DFT results

r2SCAN+U gives cubic Cs2CuMoF6 in Fm-3m, No. 225 a mean atomic volume of 16.7 A^3/atom.
DFT-PBE gives hexagonal Ir2NbAl in P6_3/mmc, No. 194 a mean atomic volume of 16.0 A^3/atom.
DFT-r2SCAN predicts that orthorhombic CsNaH2 in Cmcm, No. 63 has a mean atomic volume of 23.8 A^3/atom.
r2SCAN+rVV10 predicts that UNTe in P4/nmm has a mean atomic volume of 20.4 A^3/atom. Measurements on it find a volume of 19.60 Å³/atom (diffraction).
DFT-HSE06 predicts that tetragonal Pb2TiSnO6 in P4mm, No. 99 has a mean atomic volume of 13.2 A^3/atom.
DFT-r2SCAN gives triclinic PNH2Br3 in P1, No. 1 a mean atomic volume of 23.5 A^3/atom.
DFT-r2SCAN predicts that cubic TmPt4Tl in F-43m, No. 216 has a mean atomic volume of 18.2 A^3/atom.
DFT-r2SCAN predicts that orthorhombic cesium triborate in Fdd2, No. 43 has a mean atomic volume of 14.5 A^3/atom. When CsB3O5 (P212121) is measured, the volume is 13.49 Å³/atom (diffraction).
DFT-r2SCAN predicts that LaYbAl4 in F-43m has a mean atomic volume of 21.2 A^3/atom.
DFT-r2SCAN gives monoclinic CuCdO2 in C2, No. 5 a mean atomic volume of 11.9 A^3/atom.
r2SCAN+D4 predicts that triclinic (SF3)(SOF2)(SO3F) in P1, No. 1 has a mean atomic volume of 14.6 A^3/atom.
DFT-r2SCAN gives cubic Lu2Th2O7 in Fd-3m, No. 227 a mean atomic volume of 14.4 A^3/atom.